compound	symmetry	system	method	remark	result	experimental value
UNiSb	P63/mmc	-	DFT-LDA	doubtful: this method may have relaxed the cell to another structure than the given one	electronic density of states near the Fermi level (within about 0.2 eV) 1.634 states/eV per atom	-
manganese(III) sulfide	R-3c, rhombohedral	-	GGA-PBEsol	-	lattice parameter along the a axis 5.684 angstrom; c 15.52 angstrom; density 4.728 g/cm3; ⟨dNN⟩ 2.270 angstrom; min. S–1NN distance 2.270 angstrom; largest S–ligand distance in the first coordination shell 2.303 angstrom	-
MnFe4Co3	Pmm2, orthorhombic	-	GGA-PBEsol	doubtful	net magnetic moment μ 0.52 μ_B/atom	-
NaBiPb2O6	C2/m, monoclinic	-	GGA-PBEsol	-	bulk modulus K 41 GPa	-
MnRh4CuGa2	P4/mmm	-	GGA-PBEsol	-	net magnetic moment μ 0.47 μ_B/atom	-
TiW2NiSi4	Pm	+2.4% uniaxial strain along [010]	r²SCAN+rVV10	-	average volume per atom 13.6 Å³ per atom	-
RuAl2B2	P4/mbm, tetragonal	-	GGA-PBEsol	-	elastic constant C33 380.4 GPa; elastic constant C44 71.81 GPa; Poisson's ratio from the Hill-averaged bulk and shear moduli 0.267; polycrystalline longitudinal elastic wave velocity vl 8.157 km/s; transverse elastic wave velocity in the polycrystal 4.597 km/s; Debye temperature ΘD from the average sound velocity 700.6 K	-
HgGaAlSe3Te	P1	-	GGA-PBEsol	-	average volume per atom 27.0 Å³ per atom	-
FeSi-type ZrSb	-	-	GGA-PBEsol	-	Poisson's ratio from the Hill-averaged bulk and shear moduli 0.259; polycrystalline longitudinal elastic wave velocity vl 5.054 km/s; transverse elastic wave velocity in the polycrystal 2.884 km/s; Debye temperature ΘD from the average sound velocity 340.1 K	-
Cd3SbCl3	Pm, monoclinic	-	GGA-PBEsol	-	min. optical phonon freq. at Γ (imag. as negative) 24.50 cm^-1	-
ordered Ga0.75Al0.25Se0.5S0.5	P3m1, trigonal	-1.2% uniaxial strain along [1-100]	r²SCAN+D3(BJ)	-	average volume per atom 22.8 Å³ per atom	-
orthorhombic antiperovskite Sr3SiO	-	-	MACE-MPA-0+D3(BJ) (machine-learned potential)	-	average volume per atom 24.8 Å³ per atom	volume 25.54 Å³/atom (diffraction)
ilmenite-type magnesium metagermanate	-	+1% uniaxial strain along [0001], other dimensions held	DD-r²SCANH	-	calculated band gap 7.46 eV	unstrained MgGeO3 (Pbca): optical gap 5.68 eV (polycrystal, 295 K, diffuse reflectance)
Pd8Ge	I4/mmm, tetragonal	-	GGA-PBEsol	without LO-TO splitting	maximum zone-center phonon frequency (no LO-TO splitting) 218 cm^-1	-
Sr4Pd8Bi3Sb	Fmm2, orthorhombic	-	r²SCAN	-	electronic density of states near the Fermi level (within about 0.4 eV) 0.440 states/eV per atom	-
Ir2SnB2	I4/mmm, tetragonal	-	OFR2	-	average volume per atom 12.9 Å³ per atom	-